Compound	Space group	System	experiment	Functional	Remark	Result
NaSc2AuO4	C2/m	-0.8% uniaxial strain along [100]	-	GGA-PBE	-	longest Sc–X distance (X = first-shell neighbor) 2.202 Å; average strain perpendicular to the loading direction 0.272 %
intermetallic BaSn$_{2}$Bi$_{2}$	P$\bar{3}$m1	-	-	PET-OMat-S (machine-learned potential)	-	lowest zone-centre optic mode frequency (negative when imaginary) 28.32 cm⁻¹
Mo2Nb2S7Se	P3m1	-	-	PBE+D3(BJ)	-	atomic volume 18.2 Å³/atom
intermetallic Ag$_{2}$CuSn	P3m1	-	-	GGA-PBEsol	doubtful: it includes the strain energy of another functional's geometry	ΔH$_{f}$ 0.17 eV atom⁻¹
2H-CuYO$_{2}$	-	pressurized to 9 GPa	-	HSE	-	calculated minimum direct band gap 4.276 eV
hexagonal Li$_{3}$P	P6$_{3}$/mmc	-	volume = 14.63 Å³/atom (167 K, diffraction)	revPBE+D3(BJ)	-	atomic volume 13.0 Å³/atom
SnTiS$_{2}$Se$_{2}$	-	sheet	-	GGA-PBE	-	E$_{vac}$ − E$_{F}$ 5.99 eV
face-centered cubic Zr	-	-	Zr (P63/mmc): bulk modulus = 94.7 GPa (300 K, isothermal)	GGA-PBE	-	bulk elastic modulus 90 GPa
zinc-blende AlP	F-43m	-	-	GFN1-xTB (tight binding)	-	polycrystalline shear modulus in the Voigt-Reuss-Hill approximation 37.89 GPa; Hill-averaged Young's modulus 96.14 GPa; elastic stiffness constant C$_{11}$ 102.5 GPa; elastic stiffness constant C$_{12}$ 52.62 GPa; elastic stiffness constant C$_{44}$ 50.14 GPa; ν$_{VRH}$ 0.269
lithium vanadium bismuth oxide LiV$_{2}$Bi$_{3}$O$_{8}$	Cm	-	-	PBE+U	-	calculated gap between occupied and unoccupied bands at the sampled k-points (may overestimate the band gap, reported as 0 below 0.1 eV) 1.21 eV
rutile NiF$_{2}$	P4$_{2}$/mnm	-	transverse speed of sound = 3.088 km/s (rutile, 300 K, isotropic Hill average from single-crystal elastic constants, ultrasonic pulse), Debye temperature = 461.9 K (rutile, 300 K, from elastic constants, from Hill average sound velocities at room temperature, ultrasonic pulse)	GGA-PBEsol	-	transverse elastic wave velocity in the polycrystal 2.929 km/s; elastic Debye temperature θ$_{D}$ 442.4 K
mercury zinc sulfide HgZnS$_{2}$	P3m1	-	-	GGA-PBEsol	-	lattice parameter along the a axis 3.948 Å; c-axis lattice parameter 6.580 Å; ρ 6.173 g/cc; average distance from each atom to its closest neighbor 2.378 Å
potassium lead chloride KPbCl$_{3}$	Pm$\bar{3}$m	-	-	SCAN	-	electron effective mass 0.27 mₑ
lead scandium niobium oxide Pb$_{2}$ScNbO$_{6}$	Pmm2	-	-	GGA-PBEsol	-	atomic volume 13.6 Å³/atom
Ba$_{2}$SbTaO$_{6}$	P4/mmm	-	-	SevenNet-0 (machine-learned potential)	-	polycrystalline shear modulus in the Voigt-Reuss-Hill approximation 54.59 GPa; Hill-averaged Young's modulus 141.4 GPa; elastic stiffness constant C$_{11}$ 246.4 GPa; elastic stiffness constant C$_{12}$ 78.72 GPa; elastic stiffness constant C$_{13}$ 59.73 GPa; elastic stiffness constant C$_{33}$ 169.8 GPa
MnVO3	R3c	-	-	SevenNet-l3i5 (machine-learned potential)	-	atomic volume 10.8 Å³/atom
rubidium telluride Rb$_{2}$Te	P6$_{3}$/mmc	pressurized to 1.5 GPa	-	PET-MAD-S 1.6 (machine-learned potential)	without LO-TO splitting	highest Γ-point phonon frequency 121 cm⁻¹
YAlO3	R32	at 4 GPa	-	GGA-PBEsol	without LO-TO splitting	highest Γ-point phonon frequency 715 cm⁻¹
CdPbSSe	P4/mmm	-	-	SCAN	-	N(E) within ~0.2 eV of E$_{F}$ 0.114 states/eV per atom
magnesium platinum oxide MgPt$_{3}$O$_{6}$	Cmmm	-	-	MACE-MPA-0 (machine-learned potential)	-	atomic volume 11.6 Å³/atom
intermetallic Ba$_{2}$Sn	Pnma	under uniaxial strain of +4.5% in the [001] direction	-	GGA-PBE	doubtful: the gap is so narrow that the bands may be crossed or inverted	calculated minimum direct band gap 0.046 eV
sodium copper chromium fluoride NaCu$_{2}$CrF$_{7}$	C2/c	-	-	PBE+U	-	atomic volume 13.0 Å³/atom
Ge3Si	P-6m2	-1% uniaxial strain along [0001]	-	GGA-PBEsol	-	strain-induced change in total energy 1.121 meV per atom; uniaxial stress (tension positive) -1.619 GPa
SnPbSrBaO$_{6}$	I$\bar{4}$	-	-	SevenNet-l3i5 (machine-learned potential)	-	lowest zone-centre optic mode frequency (negative when imaginary) -83.27 cm⁻¹
GeSiO4	I-4m2	on the lattice of SnSiO4	-	GGA-PBEsol	without LO-TO splitting	highest Γ-point phonon frequency 719 cm⁻¹
cadmium manganese telluride CdMnTe$_{2}$	I$\bar{4}$2d	-	-	GGA-PBE	not the ground state	atomic volume 33.9 Å³/atom
ZnAl2Se4	I-4	-3% uniaxial strain along [001]	unstrained ZnAl2Se4 (I-4): volume = 23.58 Å³/atom (diffraction)	r²SCAN	-	atomic volume 24.0 Å³/atom
Al$_{3}$P$_{2}$As	I$\bar{4}$m2	-	-	PET-OMat-S (machine-learned potential)	-	polycrystalline shear modulus in the Voigt-Reuss-Hill approximation 43.92 GPa; Hill-averaged Young's modulus 110.7 GPa; elastic stiffness constant C$_{11}$ 144.7 GPa; elastic stiffness constant C$_{12}$ 30.47 GPa; elastic stiffness constant C$_{13}$ 56.76 GPa; elastic stiffness constant C$_{33}$ 116.6 GPa
TaReS2Se2	P-6m2	-	-	rev-vdW-DF2	-	N(E) within ~0.2 eV of E$_{F}$ 0.702 states/eV per atom; electron spin polarization in an energy window around E$_{F}$ 18.89 %; largest local spin magnetic moment μ$_{spin}$ 0.359 μ_B
tin selenide SnSe$_{2}$	Ibam	-	SnSe2 (P-3m1): band gap = 1.0 eV	GW (G0W0 from PBE)	-	calculated band gap E$_{g}$ 1.91 eV
α-CsCl	Pm$\bar{3}$m	-	band gap = 8.3 eV	revPBE+D3	-	calculated band gap E$_{g}$ 5.17 eV
cesium arsenide Cs$_{3}$As	P6$_{3}$/mmc	-	Cs3As (P63cm): volume = 46.77 Å³/atom (293 K, diffraction)	GGA-PBE	doubtful: it relaxed to a cell whose proportions differ from the given one's by over 8%	atomic volume 54.2 Å³/atom